Computed values

1. TiMoCo<sub>3</sub>Pt<sub>3</sub> [No. 115]: r2SCAN meta-GGA net moment 0.49 μB/atom
2. 4Hb-tantalum disulphide [No. 194], (0001) in-plane biaxial strain of +1.5%: rev-vdW-DF2 density of states within about 0.4 eV of the Fermi level 0.547 states/eV per atom, energy relative to the unstrained cell 6.177 meV/atom, mean in-plane stress, positive in tension 3.426 GPa
3. HfPd<sub>5</sub>Al<sub>4</sub> [No. 123]: vdW-DF3-opt2 calculated band gap 0.00 eV
4. carbon bisulfide [No. 136], (001) in-plane biaxial strain of +1.5%: DFT-LDA volume 23.0 Å³/atom
5. ordered In<sub>0.6</sub>Al<sub>0.3</sub>Ga<sub>0.1</sub>P [No. 6], (100) in-plane biaxial strain of -1.5%: HSE06 hybrid DFT longest distance from Ga to its first shell of neighbours 2.450 Å, strain normal to the (100) plane 0.944 %
6. ordered Si<sub>0.5</sub>Ge<sub>0.5</sub> [No. 91]: DFT (PBEsol) calculated band gap 0.33 eV; vs expt.: Si0.5Ge0.5 (alloy, amorphous): optical gap = 1.45 eV (film, hydrogenated a-Si,Ge:H, about 50 at.% Ge, glow discharge, Tauc plot)
7. Ba<sub>4</sub>NiAu [No. 12]: MACE-MPA-0 (machine-learned potential) volume 47.6 Å³/atom
8. Y<sub>2</sub>Ru<sub>3</sub>Ag [No. 166]: DFT (PBEsol) volume 17.8 Å³/atom
9. SC16 gallium monoarsenide, +1% [110] uniaxial strain: DFT (PBEsol) energy relative to the unstrained cell 0.670 meV/atom, uniaxial stress, positive in tension 1.071 GPa
10. V<sub>8</sub>CrMo [No. 12], at the lattice parameters of TaV<sub>8</sub>Mo: r2SCAN meta-GGA density of states within about 0.2 eV of the Fermi level 1.455 states/eV per atom
11. MnFeSn [No. 62], (001) in-plane biaxial strain of -3.6%: MACE-MPA-0 (machine-learned potential) volume 15.1 Å³/atom
12. TiAlSe3 [Pnma]: r2SCAN meta-GGA volume 20.4 Å³/atom
13. LuRuZn<sub>4</sub> [No. 216]: rVV10 bulk modulus 115 GPa
14. EuIr<sub>4</sub>Rh<sub>4</sub>Co<sub>4</sub> [No. 139]: PBE+U net moment 0.27 μB/atom
15. iron distannide [No. 70]: r2SCAN meta-GGA volume 19.7 Å³/atom; vs expt.: FeSn2 (I4/mcm): volume = 18.97 Å³/atom (diffraction)
16. KNaTl2Cl8 [I-4], -3% uniaxial strain along [100]: DD-r2SCANH calculated smallest direct gap 4.788 eV
17. CSe2 [R-3c]: rev-vdW-DF2 volume 28.9 Å³/atom
18. AlGaS2Te [Cc]: HSE06 hybrid DFT density 3.692 g/cm³, mean distance to the nearest neighbour 2.340 Å
19. Ta<sub>4</sub>ZnGaC<sub>2</sub> [No. 187]: PET-OMAD-S (machine-learned potential) energy of formation -0.51 eV/atom
20. CH<sub>6</sub>F<sub>6</sub>N<sub>3</sub>As [No. 166], external pressure of 1.5 GPa: B3LYP calculated smallest direct gap 5.231 eV
21. scheelite-type potassium tetraoxotechnetate(VII), (001) in-plane biaxial strain of -0.8%: HSE06 hybrid DFT calculated smallest direct gap 4.790 eV
22. Ba2BiTaO6 [R-3]: HSE06 hybrid DFT (remark: doubtful) hole mass (harmonic mean over directions) 0.390 m_e
23. TaNi6As [P4/mmm]: HSE06 hybrid DFT density of states within about 0.2 eV of the Fermi level 0.460 states/eV per atom
24. Ta2AuNiCu2In2 [P-4m2]: SevenNet-l3i5 (machine-learned potential) (remark: doubtful: it relaxed to a cell whose proportions differ from the given one's by over 8%) bulk modulus 157 GPa
25. Fe<sub>3</sub>SnCd<sub>2</sub> [No. 123], at the lattice parameters of Fe<sub>3</sub>GaCd<sub>2</sub>: DFT-LDA (remark: doubtful: it relaxed to a cell whose proportions differ from the given one's by over 8%) density of states within about 0.2 eV of the Fermi level 1.257 states/eV per atom, spin polarisation near the Fermi level -73.71 %, largest spin moment on one atom 2.370 μB, magnetocrystalline anisotropy (positive for an easy axis) -0.107 meV/atom, magnetocrystalline anisotropy per volume (positive for an easy axis) -1.268 MJ/m³, orbital moment of the most magnetic element 0.058 μB
26. U<sub>2</sub>RuC<sub>2</sub> [No. 139]: DFT (PBEsol) volume 14.2 Å³/atom
27. CrIrPd<sub>6</sub> [No. 123]: DFT (PBEsol) (remark: doubtful) calculated band gap 0.00 eV
28. palladium diselenide [No. 205]: r2SCAN meta-GGA volume 20.2 Å³/atom; vs expt.: PdSe2 (Pbca): volume = 21.20 Å³/atom (diffraction)
29. VTe [Cmcm]: PBEsol+SOC largest spin moment on one atom 1.939 μB, largest orbital moment on one atom, in size 0.014 μB
30. BeMnO2 [I-42d]: r2SCAN meta-GGA (remark: not the ground state) elastic constant C44 103.6 GPa, largest spin moment on one atom 4.457 μB, Poisson's ratio (Hill average) 0.328, longitudinal speed of sound in a polycrystal 7.758 km/s, transverse speed of sound in a polycrystal 3.929 km/s, elastic Debye temperature 617.0 K
31. NiPt<sub>6</sub>In [No. 123], (100) in-plane biaxial strain of +2%: r2SCAN meta-GGA lattice constant c 8.005 Å, density 18.10 g/cm³, mean distance to the nearest neighbour 2.718 Å, shortest distance from In to its first shell of neighbours 2.777 Å, longest distance from In to its first shell of neighbours 2.894 Å, strain normal to the (100) plane -2.750 %
32. Co<sub>15</sub>AgSn<sub>4</sub> [No. 123]: DFT (PBEsol) (remark: without LO-TO splitting) top optical phonon 258 cm-1